AlB3C3 in R-3c was studied in derived from diffusion Monte Carlo on cohesion (with LDA's fixed nodes) and from the RPA on formation and cohesion (on r2SCAN's orbitals), where its shortfall of the RPA's cohesive energy equals 0.42 eV per atom.
YSi₂N₃ in P6₃22, no. 182 was studied in r2SCAN meta-GGA, where its formation energy equals -1.35 eV per atom.
Within r2SCAN meta-GGA, GaFe₂Cs₃O₆ in P2₁, no. 4 is found to have a largest atomic moment of 3.57 μB, a magnetisation of 0.00 T and a lead of parallel spins over the best other order of -453 meV per magnetic atom.
AgCsF₆ in R-3, no. 148 was studied in r2SCAN meta-GGA, where its volume equals 17.5 Å³ per atom.
FeHfP in Pnma, no. 62 was studied in r2SCAN meta-GGA, where its magnetic moment equals 0.00 μB per atom.
PdV₃Sb₃ in P2₁/c, no. 14 was studied in r2SCAN+rVV10, where its formation energy equals -0.30 eV per atom.
Within r2SCAN+DMFT at 600 K with a fixed double counting, paramagnetic, InRh₄Fe₃ in I4/mmm, no. 139 is found to have a paramagnet's gap by DMFT of 0.0 eV, a largest instantaneous local moment along one axis by DMFT of 3.05 μB and a paramagnet's largest lasting local moment along one axis by DMFT of 2.90 μB.
Ni₃EuN₃ in P4/nmm, no. 129 was studied in r2SCAN meta-GGA (remark: the magnetic order is undecided), where its magnetic moment equals 0.67 μB per atom.
Within r2SCAN+DMFT at 600 K, ScNi₂BiO₆ in Pmc2₁, no. 26 is found to have a magnetic ions' share of the states at the poorer edge of the gap by DMFT, taken as 0 if there is no gap or a wide band sets it of 0.00 %.
α-GaCuO₂ was studied in HSE06 hybrid DFT, where its calculated least direct gap equals 3.88 eV. As measured, GaCuO2 (Pna21) has a band gap of 1.47 eV (powder, diffuse reflectance absorption edge).
The (100) face of In₇MgNa₂ in P-4m2, no. 115 was studied in r2SCAN meta-GGA, where its surface energy equals 0.54 J/m².
Within r2SCAN meta-GGA, Co₃Si in I4/mcm, no. 140 is found to have a density of 8.03 g/cm³, an energy above competing phases of 107 meV/atom, a cohesive energy of 4.85 eV/atom and a states at Fermi level of 0.75 per eV per atom.
The (001) face of Ti₂BC in Pmma, no. 51 was studied in r2SCAN meta-GGA, where its surface energy equals 2.05 J/m².
Within r2SCAN meta-GGA, Nb₂ZrC₂ in Immm, no. 71 is found to have a magnetic moment of 0.00 μB per atom.
TaMn2C2 in R-3m was studied in DFT (PBEsol), where its largest atomic moment equals 1.62 μB, its magnetisation equals 0.80 T, its size of the spin polarisation at Fermi level equals 10 % and its lead of parallel spins over the best other order equals 56 meV per magnetic atom.
Within r2SCAN+rVV10, ordered Sn₀.₅Ge₀.₅N in I-42d, no. 122 is found to have a calculated band gap of 0.00 eV.